DFT results

PBEsol predicts that Ti2CSi in Pmm2, no. 25 (+2.4% biaxial strain parallel to (001), zero out-of-plane strain) has a calculated band gap of 0.00 eV.
GFN1-xTB (tight binding) predicts that SnSi5C4Ge2 in P3m1, no. 156 (-2.4% strain applied along the [1-100] axis) has a volume of 14.8 Å³ per atom.
GFN1-xTB (tight binding) gives ordered Si0.5Ge0.5 in P-6m2, no. 187 (biaxially strained by -1.5% in the (10-10) plane) an energy relative to the unstrained cell of 4.992 meV/atom and a mean in-plane stress, positive in tension of -2.309 GPa.
PBEsol gives Mo5Cr2 in Fmmm, no. 69 a density of states within about 0.2 eV of the Fermi level of 0.741 states/eV per atom.
PET-MAD-S 1.6 (machine-learned potential) gives In2GaYN4 in P3m1, no. 156 a lowest optical phonon at the zone centre (negative if imaginary) of 33.42 cm⁻¹.
PBE gives CoPt2PdSi4 in Pm, no. 6 (biaxially strained by -1% in the (100) plane) a lattice constant a of 5.500 Å, a lattice constant b of 3.472 Å, a lattice constant c of 5.935 Å, a density of 9.784 g/cm³, a mean distance to the nearest neighbour of 2.363 Å and a shortest distance from Pt to its first shell of neighbours of 2.408 Å.
revPBE gives rock-salt TaC in Fm-3m (-1.5% uniaxial strain along [001]) a density of states within about 0.2 eV of the Fermi level of 0.322 states/eV per atom, a mean Fermi velocity of 9.408 10⁵ m/s, an energy relative to the unstrained cell of 6.174 meV/atom and a uniaxial stress, positive in tension of -11.39 GPa.
PBE predicts that AgTa2Sb3 in P-4m2, no. 115 has a density of states within about 0.2 eV of the Fermi level of 0.519 states/eV per atom.
HSE06@PBE predicts that double perovskite Cs2AgAsCl6 (+1.2% strain applied along the [001] axis) has a calculated band gap of 2.27 eV.
PBE0 gives Ti3ZrO8 in P-4m2 a calculated smallest direct gap of 4.666 eV.
LDA predicts that a sheet of MoSe2 (-1% biaxial strain in its plane) has a calculated band gap of 1.56 eV.
PBEsol gives a 2D slab of tin monoxide an electron affinity of 2.45 eV.
As measured, unstrained TiFe2 (P63/mmc) has a volume of 13.00 Å³/atom (diffraction). PBEsol predicts that C14 Laves phase TiFe2 in P6_3/mmc, no. 194 (biaxially strained by -1.5% in the (0001) plane) has a volume of 11.8 Å³ per atom.
HSE06 predicts that Na4CuPdF8 in P-1 (+2.4% biaxial strain in the (001) plane) has a largest spin moment on one atom of 0.811 μB.
PBE+D3(BJ) gives RbLaS2 in R-3m a hole mass (harmonic mean over directions) of 0.704 m_e.
r²SCAN predicts that B2NAs in P-4m2, no. 115 (biaxially strained by +0.5% in the (110) plane) has a lattice constant a of 2.995 Å, a lattice constant c of 4.301 Å, a density of 4.759 g/cm³, a mean distance to the nearest neighbour of 1.788 Å, a shortest distance from As to its first shell of neighbours of 1.981 Å and a longest distance from As to its first shell of neighbours of 1.981 Å.
Measurements on HfO2 (phase not stated) find a band gap of 5.65 eV (300 K). HSE06@PBE gives hafnia in Pa-3, no. 205 a calculated band gap of 5.78 eV.
rev-vdW-DF2 gives CuFeSeTe in Pmm2, no. 25 a formation energy of -0.06 eV per atom.
MACE-MPA-0 (machine-learned potential) gives zinc metasilicate in Pnma, no. 62 (remark: without LO-TO splitting) a highest zone-center phonon frequency of 803 cm⁻¹.
PBEsol gives layered perovskite Sr2MoO4 in I4/mmm, no. 139 (-1.2% strain applied along the [100] axis) a density of states within about 0.2 eV of the Fermi level of 0.331 states/eV per atom, an energy relative to the unstrained cell of 1.951 meV/atom and a uniaxial stress, positive in tension of -3.740 GPa.
PBE predicts that aluminum phosphide in P6_3/mmc, no. 194 (at 2 gigapascals) (remark: doubtful) has a density of states within about 0.2 eV of the Fermi level of 0.073 states/eV per atom.
Measurements on NbS2 (phase not stated) find a formation enthalpy of -1.23 eV/atom (298.15 K). r²SCAN+rVV10 gives NbS2 in P63/mmc a formation energy of -1.24 eV per atom.
PBE gives Ca4Co4GeSi2 in Cmcm, no. 63 a lattice constant a of 4.040 Å, a lattice constant b of 10.66 Å and a lattice constant c of 19.57 Å.
PBE gives Ba3HfNb2O9 in P4/mmm, no. 123 a density of states within about 0.4 eV of the Fermi level of 0.186 states/eV per atom.
AM05 gives cubic rubidium manganese fluoride a volume of 15.2 Å³ per atom.
PBE gives VMoS2Se2 in P-6m2, no. 187 (at 3 gigapascals) a net magnetic moment of 0.14 μB per atom.
rev-vdW-DF2 predicts that MnFeBr6 in R3, no. 146 (biaxially strained by +2.4% in the (0001) plane) has a lattice constant a of 6.531 Å, a lattice constant c of 17.78 Å, a density of 4.477 g/cm³, a mean distance to the nearest neighbour of 2.514 Å, a shortest distance from Br to its first shell of neighbours of 2.506 Å and a longest distance from Br to its first shell of neighbours of 2.571 Å.
SevenNet-l3i5+D3(BJ) (machine-learned potential) predicts that wurtzite ZnO in P63mc (-2.4% biaxial strain in the (0001) plane) has a lowest optical phonon at the zone centre (negative if imaginary) of 83.00 cm⁻¹.
In the lab, SrZrO3 (Pnma) at ambient pressure shows a volume of 13.79 Å³/atom (diffraction). LDA predicts that cubic SrZrO3 in Pm-3m (at 7.5 GPa) has a volume of 13.3 Å³ per atom.
PBEsol gives Sn4Ge3C in P-43m, no. 215 (remark: doubtful) a density of states within about 0.2 eV of the Fermi level of 0.121 states/eV per atom.
HSE06@PBE gives CsAuBr2Cl in Cm (+2% biaxial strain in the (100) plane) a calculated band gap of 0.86 eV.
In the lab, unstrained InSe (P-6m2) shows a = 4.005, c = 16.64 Å (X-ray diffraction). In the lab, unstrained InSe (phase not stated) shows a density of 5.55 g/cm³. PBE+D3(BJ) gives ε-indium monoselenide (biaxially strained by +2% in the (0001) plane) a lattice constant a of 4.105 Å, a lattice constant c of 16.28 Å, a density of 5.419 g/cm³, a mean distance to the nearest neighbour of 2.673 Å, a shortest distance from Se to its first shell of neighbours of 2.673 Å and a longest distance from Se to its first shell of neighbours of 2.674 Å.